Simulation summary

DFT-r2SCAN gives Lu4Se3S3 (space group Pmc21) a me* of 0.36 m0.
SCAN gives Pb2HgSTe2 (space group #164) (remark: doubtful: it includes the strain energy of another functional's geometry) a formation energy of -0.3 eV atom⁻¹.
DFT-r2SCAN predicts that Ag4Ta2AsPO12 (space group #1) has a me* of 0.61 m0.
PET-OMAD-S (machine-learned potential) gives V3Zn6Al2Ga (space group #12) (at 4 gigapascals) a lowest zone-center optical phonon frequency (negative if imaginary) of 120.1 cm^-1.
PET-OMAD-S (machine-learned potential) gives ordered Ba0.5Sr0.5Mg2Ag3 (space group #191) ((10-10) biaxial strain, ε = +1.5%) an E_strain of 2.370 meV per atom and an average in-plane stress (tensile positive) of 1.116 GPa.
BEEF-vdW predicts that Cd6Se3STe2 (space group #5) has a V/N of 32 Å³ per atom.
PET-OMAD-S (machine-learned potential) predicts that Cu2MgSiS4 (space group #121) has a V/N of 18 Å³ per atom. In experiments on Cu2MgSiS4 (Pmn21), the volume is 18.83 Å³/atom (293 K, diffraction).
HSE06+D3(BJ) gives GeSn2S6 (space group #148) a V/N of 21 Å³ per atom.
DFT-r2SCAN gives ordered Hf0.5Ti1.5SiC3 (space group #156) (remark: without LO-TO splitting) a top zone-centre optical mode of 812 cm^-1.
DD-RSH-CAM predicts that ZnCd2C3N6 (space group #12) ((010) biaxial strain, ε = +1%) has a theoretical bandgap of 4.6 eV.
DFT-PBEsol predicts that HgAuBi2As2 (space group #6) has a bulk modulus of 65 GPa.
DFT-PBEsol gives BaB2PbO6 (space group R-3) (+1% biaxial strain in the (10-10) plane) a V/N of 14 Å³ per atom.
rVV10 gives PtNiO4 (space group #12) (remark: without LO-TO splitting) a top zone-centre optical mode of 578 cm^-1.
DFT-HSE06 predicts that alpha-cristobalite GeO2 (space group P41212) has a lowest zone-center optical phonon frequency (negative if imaginary) of 62.07 cm^-1.
DFT-r2SCAN predicts that Sn (space group Pbam) has a calculated density of 5.362 g/cc, a mean nearest-neighbour (NN) spacing of 2.824 Å, a lattice constant a of 8.793 Å, a b of 14.37 Å, a unit-cell edge length c of 4.656 Å and an average nearest-neighbor distance at the 4-coordinate Sn site of 2.847 Å. In the lab, Sn (white tin, I41/amd) shows a density of 7.29 g/cm³ (288 K).
CHGNet 0.3.0 (machine-learned potential) gives CrB-type scandium monosilicide (space group #63) (uniaxially strained by -3% along [010], zero transverse strain) (remark: without LO-TO splitting) a top zone-centre optical mode of 273 cm^-1.
MACE-MPA-0 (machine-learned potential) predicts that ordered In0.75Ga0.25P0.75As0.25 (space group #8) has a lowest zone-center optical phonon frequency (negative if imaginary) of 55.19 cm^-1.
DFT-HSE06 gives L10 iron platinum (space group #123) a V/N of 14 Å³ per atom. Measurements on it find a volume of 13.80 Å³/atom (diffraction).
HSE12s gives ordered Hg0.2Mg0.8S0.2Se0.8 (space group #160) a V/N of 26 Å³ per atom.
WC gives Ti2Nb2VFe (space group C2/m) an average DOS within approximately ±0.4 eV of the Fermi level of 0.987 states/eV per atom.
DFT-r2SCAN predicts that Cu2ZnCl4 (space group #121) has a theoretical minimum direct energy gap of 1.722 eV.
HSEsol predicts that MoIr2Cu (space group #123) has a bulk modulus of 296 GPa.
DFT-r2SCAN gives diyttrium trisulfide (Y2S3) (space group #12) (remark: without LO-TO splitting) a top zone-centre optical mode of 311 cm^-1.
DFT-PBEsol predicts that MgVO3 (space group Cmcm) has an elastic-constant Debye temperature TD of 477.9 K.
DFT-r2SCAN gives ordered Mg3Ga0.5Al0.5 (space group #123) a formation energy of 0.0 eV atom⁻¹.
DFT-PBEsol predicts that BaCdSe2O6 (space group #148) (remark: doubtful: two programs disagree under PBEsol) has a me* of 3.45 m0.
DFT-PBEsol gives BaW2O6 (space group #12) a lowest zone-center optical phonon frequency (negative if imaginary) of 80.81 cm^-1.
DFT-HSE06 predicts that CaMgPH (space group #166) (biaxially strained by +2% in the (11-20) plane, cell otherwise fixed) has a theoretical minimum direct energy gap of 3.108 eV, an E_strain of 5.519 meV per atom and an average in-plane stress (tensile positive) of 2.285 GPa.
PET-OMat-S (machine-learned potential) gives Sc2AgAl (space group #123) a lowest zone-center optical phonon frequency (negative if imaginary) of 116.1 cm^-1.
PET-MAD-S 1.6 (machine-learned potential) predicts that Ti2Ge (space group #139) has a V/N of 16 Å³ per atom.
r2SCAN0 gives ordered Cd0.2Hg0.4Zn0.4S (space group #44) a theoretical minimum direct energy gap of 2.327 eV.
EAM (force field) predicts that Ta2Co (space group #140) (remark: without LO-TO splitting) has a top zone-centre optical mode of 304 cm^-1.